| compound | symmetry | system | theory | remark | result | measured |
|---|---|---|---|---|---|---|
| CaLa2CoBi | #74 | +1% biaxial strain in the (001) plane | vdW-DF-C09 | - | density of states within about 0.2 eV of the Fermi level 0.694 states/eV per atom | - |
| Ta2Mn3Al | #123 | - | LDA | - | density of states within about 0.2 eV of the Fermi level 1.004 states/eV per atom; spin polarisation near the Fermi level -69.95 %; largest spin moment on one atom 0.810 μB | - |
| In2Ga2NAs3 | P3m1 | - | v2-sregTM | - | density of states within about 0.2 eV of the Fermi level 0.133 states/eV per atom | - |
| Mg5PdIn2 | #139 | +0.5% biaxial strain in the (001) plane | mBEEF | doubtful | density of states within about 0.2 eV of the Fermi level 0.316 states/eV per atom | - |
| Y5OSe4 | #87 | - | PBEsol | - | density of states within about 0.2 eV of the Fermi level 0.523 states/eV per atom | - |
| MnCo4Al5 | P4/mmm | +1.5% uniaxial strain along [100] | PBEsol+SOC | - | density of states within about 0.2 eV of the Fermi level 0.489 states/eV per atom; largest spin moment on one atom 1.927 μB; largest orbital moment on one atom, in size 0.019 μB | - |
| Fe3Co3Pt2 | Pmm2 | - | SOGGA | - | density of states within about 0.2 eV of the Fermi level 0.995 states/eV per atom; spin polarisation near the Fermi level -45.53 %; largest spin moment on one atom 2.579 μB | - |
| FePd2Ag | #123 | - | WC | - | density of states within about 0.2 eV of the Fermi level 0.722 states/eV per atom; mean Fermi velocity 4.427 10⁵ m/s; spin polarisation near the Fermi level -58.12 %; largest spin moment on one atom 3.004 μB | - |
| CoPd | #51 | at 20 GPa | LDA | - | density of states within about 0.2 eV of the Fermi level 1.066 states/eV per atom; mean Fermi velocity 2.760 10⁵ m/s; spin polarisation near the Fermi level -74.69 %; largest spin moment on one atom 1.747 μB | CoPd (alloy, Fm-3m) at ambient pressure: ordered moment 2 μB (for Co, neutron diffuse scattering) |
| Ti2Ni2In | #127 | - | LAK | - | density of states within about 0.2 eV of the Fermi level 0.514 states/eV per atom | - |
| ordered Ta0.3Nb0.7 | #12 | - | TASK | - | density of states within about 0.2 eV of the Fermi level 1.276 states/eV per atom | - |
| AgCuZnGeTe4 | #82 | +2% biaxial strain in the (001) plane, other dimensions held | r2SCAN | - | density of states within about 0.2 eV of the Fermi level 0.084 states/eV per atom; energy relative to the unstrained cell 7.261 meV/atom; mean in-plane stress, positive in tension 1.960 GPa | - |
| IrAu5 | #65 | - | r2SCAN | - | density of states within about 0.2 eV of the Fermi level 0.591 states/eV per atom | - |
| Ru4CuNi | #156 | - | HSE06 | - | density of states within about 0.2 eV of the Fermi level 0.608 states/eV per atom | - |
| Sr4AuIn3 | #25 | - | vdW-DF2 | - | density of states within about 0.2 eV of the Fermi level 0.753 states/eV per atom | - |
| La4NiPdN4 | Cmmm | +2.4% biaxial strain in the (001) plane | PBEsol | - | density of states within about 0.2 eV of the Fermi level 0.227 states/eV per atom; energy relative to the unstrained cell 14.60 meV/atom; mean in-plane stress, positive in tension 5.564 GPa | - |
| Ti6CoAg | #139 | - | AM05 | - | density of states within about 0.2 eV of the Fermi level 1.098 states/eV per atom | - |
| CsCl-type CoGa | - | +3.6% uniaxial strain along [001] | LDA | - | density of states within about 0.2 eV of the Fermi level 0.538 states/eV per atom; mean Fermi velocity 3.231 10⁵ m/s; energy relative to the unstrained cell 1.347 meV/atom; uniaxial stress, positive in tension 1.657 GPa | - |
| Ca2YTe3 | #164 | - | HISS | - | density of states within about 0.2 eV of the Fermi level 0.245 states/eV per atom; shear modulus (Hill average) 29.57 GPa; Young's modulus (Hill average) 73.57 GPa; elastic constant C11 85.32 GPa; elastic constant C12 24.46 GPa; elastic constant C13 33.74 GPa | - |
| HfSbS4 | #12 | - | vdW-DF2 | - | density of states within about 0.2 eV of the Fermi level 0.380 states/eV per atom | - |
| RuPt2NiAl4 | #65 | +2% biaxial strain in the (010) plane, other dimensions held | PBEsol | - | density of states within about 0.2 eV of the Fermi level 0.397 states/eV per atom; energy relative to the unstrained cell 13.18 meV/atom; mean in-plane stress, positive in tension 7.484 GPa | - |
| CrFe2Rh | #139 | - | WC | doubtful | density of states within about 0.2 eV of the Fermi level 1.273 states/eV per atom; mean Fermi velocity 2.627 10⁵ m/s; spin polarisation near the Fermi level 1.59 %; largest spin moment on one atom 1.980 μB | - |
| GaAs | P63/mmc | - | BLYP | - | density of states within about 0.2 eV of the Fermi level 0.564 states/eV per atom; mean Fermi velocity 7.197 10⁵ m/s | - |
| Nb5Cd | #65 | - | PBEsol | - | density of states within about 0.2 eV of the Fermi level 0.908 states/eV per atom; shear modulus (Hill average) 58.67 GPa; Young's modulus (Hill average) 157.6 GPa; Poisson's ratio (Hill average) 0.343; longitudinal speed of sound in a polycrystal 5.227 km/s; transverse speed of sound in a polycrystal 2.555 km/s | - |
| PdPtZnTe6 | #149 | - | LDA | - | density of states within about 0.2 eV of the Fermi level 0.472 states/eV per atom | - |
| La2Cu2AlInGa4 | Pmm2 | - | r2SCAN | - | density of states within about 0.2 eV of the Fermi level 0.268 states/eV per atom | - |
| ZrNbC2 | P-6m2 | at 5 GPa | PBEsol+SOC | - | density of states within about 0.2 eV of the Fermi level 0.507 states/eV per atom; mean Fermi velocity 4.450 10⁵ m/s | - |
| Rh2FeSe6 | #12 | - | vdW-DF-C09 | doubtful: the average over energy may be far from the value at the Fermi level itself, and can even change the other way | density of states within about 0.2 eV of the Fermi level 0.362 states/eV per atom | - |
| AgSnAs | #5 | on the lattice of AuSnAs | SCAN | - | density of states within about 0.2 eV of the Fermi level 0.131 states/eV per atom | - |
| CeCo3B2 | #191 | - | LDA | - | density of states within about 0.2 eV of the Fermi level 0.548 states/eV per atom | - |
| Ca2Au3As4 | #99 | - | BLYP | - | density of states within about 0.2 eV of the Fermi level 0.450 states/eV per atom | - |
| Sc4ZrN5 | I4/m | +1% biaxial strain in the (100) plane, other dimensions held | PBEsol | - | density of states within about 0.2 eV of the Fermi level 0.145 states/eV per atom; energy relative to the unstrained cell 3.877 meV/atom; mean in-plane stress, positive in tension 5.382 GPa | - |